r2SCAN+rVV10 gives DyPaS4 (P2/m) a formation energy of -2.0 eV/atom. r2SCAN meta-GGA gives B2CaO6Pb (R-3) a mean Bader basin volume (Ca) of 11.9 Å³, a mean Bader basin volume (Pb) of 13.5 Å³, a mean Bader basin volume (B) of 1.6 Å³ and a mean Bader basin volume (O) of 14.7 Å³. r2SCAN+rVV10 predicts that the 237Np Mössbauer parameters of K3NpS8Sc3 (R-3m) has an isomer shift against NpAl2 (Np) of -5 mm/s. Experiment gives Bi2Te3 (rhombohedral tetradymite, R-3m) a band gap of 0.15 eV (spectroscopy). HSE06 hybrid DFT predicts that Bi2Te3 (Pnma) has a calculated band gap of 0.9 eV.